## Sr2TiIrO6 (I4/m)
MACE-MPA-0 (machine-learned potential) results
E_form: -2.54 eV/atom

## t-zirconia, -1.5% uniaxial deformation along [001]
DFT (PBEsol) results
lowest optical phonon frequency at Γ (imaginary shown as negative): 132.6 cm-1

## magnesium cadmium zinc oxide (MgCdZn₂O₄) (P3m1, No. 156)
CHGNet 0.3.0 (machine-learned potential) results
mean atomic volume: 13.5 A^3/atom

## scandium gallium aluminum oxide (ScGa₂AlO₆) (Cm, No. 8), under biaxial strain of +4.5% in the (001) plane
MACE-MPA-0 (machine-learned potential) results
strain energy per atom: 41.97 meV atom⁻¹
mean in-plane stress (negative in compression): 12.70 GPa

## Ruddlesden-Popper Sr₂ZrO₄ (I4/mmm, No. 139)
SevenNet-0 (machine-learned potential) results
lowest optical phonon frequency at Γ (imaginary shown as negative): -47.73 cm-1

## TaCoCu intermetallic (Cmcm, No. 63), +4.5% [001]/[010] shear strain
EAM (force field) results
strain energy per atom: 4.105 meV atom⁻¹
shear stress component: 2.196 GPa

## Al4P2AsSb (P-42m), -3.6% uniaxial strain along [110]
DFT-LDA results
mean atomic volume: 22.1 A^3/atom

## hafnium zirconium selenide (HfZrSe₄) (I-4m2, No. 119), under biaxial strain of +2.25% in the (001) plane
DFT (PBEsol) results
strain energy per atom: 15.46 meV atom⁻¹
mean in-plane stress (negative in compression): 4.159 GPa

## Pb₃C₂Ge (P3m1, No. 156)
DFT (PBE) results
density of states within about 0.4 eV of the Fermi energy: 0.236 states/eV per atom

## calcium copper oxide (CaCu₂O₂) (I4₁/amd, No. 141)
PET-OMat-S+D3(BJ) (machine-learned potential) results
mean atomic volume: 12.8 A^3/atom

## zirconium titanium tin sulfide (ZrTi₂SnS₈) (C2/m, No. 12), ε = +3% along [100], all other strain components zero
PBE+D3(BJ) results
average nearest-neighbour interatomic distance: 2.492 Å
shortest center-to-vertex distance in the Zr coordination polyhedron: 2.534 Å
longest center-to-vertex distance in the Zr coordination polyhedron: 2.573 Å

## ScSnGeSbSe₅ (P3m1, No. 156), under biaxial strain of +1% in the (0001) plane
r2SCAN meta-GGA results
remark: doubtful: it includes the strain energy of another functional's geometry
strain energy per atom: 5.659 meV atom⁻¹

## silver indium antimonide (Ag₅In₃Sb₄) (Pmm2, No. 25)
DFT (PBEsol) results
cell parameter a: 4.117 Å
lattice constant b: 4.139 Å
unit cell dimension c: 16.00 Å
calculated density: 8.347 g/cm^3
average nearest-neighbour interatomic distance: 2.944 Å

## NbMo2CrN4 (P-6m2)
DFT (PBE) results
remark: doubtful: it includes the strain energy of another functional's geometry
E_form: -0.56 eV/atom

## NbS2Cl2, sheet
r2SCAN meta-GGA results
electron affinity: 3.95 eV

## antifluorite dirhodium phosphide
DFT (PBEsol) results
density of states within about 0.2 eV of the Fermi energy: 0.310 states/eV per atom
mean Fermi speed: 8.773 10⁵ m/s
Hill shear modulus: 96.30 GPa
polycrystalline Young's modulus (Hill): 256.6 GPa
elastic tensor component C11: 525.0 GPa
elastic tensor component C12: 120.7 GPa

## Sc₂Ge₂Te₅ (P-3m1, No. 164), under biaxial strain of -0.5% in the (11-20) plane
r2SCAN+rVV10 results
strain energy per atom: 0.431 meV atom⁻¹
mean in-plane stress (negative in compression): -0.410 GPa

## HfGeSiN₄ (Cm, No. 8)
DFT (PBEsol) results
electron band mass: 0.23 m_e

## chromium iron ruthenium nitride (Cr₂FeRuN) (P4/mmm, No. 123), under biaxial strain of +1% in the (110) plane
PET-OMat-S (machine-learned potential) results
mean atomic volume: 10.9 A^3/atom

## MnCo₂Ga intermetallic (Fm-3m, No. 225), same cell size and shape as MnCo₂Sb
revPBE results
net spin moment: 1.07 μB per atom
measured: unstrained MnCo2Ga (L21 full Heusler (Cu2MnAl type), Fm-3m): saturation moment per atom 1.012 μB (magnetometry)

## InGaAsP (Cm, No. 8), under biaxial strain of -1% in the (010) plane
HSE06@PBE results
computed Eg: 0.89 eV

## barium calcium titanium oxide (Ba₂CaTi₃O₉) (Amm2, No. 38), +1.5% biaxial (001) strain at constant perpendicular cell length
DFT (PBE) results
hole effective mass (harmonic mean over directions): 1.364 m_e
strain energy per atom: 5.672 meV atom⁻¹
mean in-plane stress (negative in compression): 4.681 GPa

## Ge₃SiO₈ (C2/m, No. 12)
HSE06 hybrid DFT results
computed Eg: 4.12 eV

## scandium gallium magnesium oxide (ScGaMgO₄) (R3m, No. 160)
PET-MAD-S 1.6 (machine-learned potential) results
mean atomic volume: 11.2 A^3/atom

## barium strontium ruthenium oxide (BaSrRu₂O₆) (Fm-3m, No. 225)
DFT (PBEsol) results
E_form: -1.83 eV/atom

## cobalt palladium silicide (CoPdSi₂) (P2₁, No. 4)
r2SCAN meta-GGA results
density of states within about 0.2 eV of the Fermi energy: 0.400 states/eV per atom

## β-Ge3N4 (P63/m)
PET-OMAD-S (machine-learned potential) results
mean atomic volume: 12.4 A^3/atom

## titanium tantalum niobium nitride (TiTa₂Nb₂N₅) (R3m, No. 160)
PET-OMat-S (machine-learned potential) results
bulk modulus B0: 275 GPa

## VTiSi4 (F222)
PET-OMat-S (machine-learned potential) results
E_form: -0.52 eV/atom

## GaSc3N4 (Pmm2), at 2 GPa
SevenNet-l3i5 (machine-learned potential) results
mean atomic volume: 12.8 A^3/atom

## indium gallium scandium nitride (InGaSc₂N₄) (P-42m, No. 111)
PET-OMAD-S+D3(BJ) (machine-learned potential) results
lowest optical phonon frequency at Γ (imaginary shown as negative): 136.0 cm-1

## SnSiO4 (Cmmm), +1.5% biaxial strain in the (010) plane
PW91 results
mean atomic volume: 10.7 A^3/atom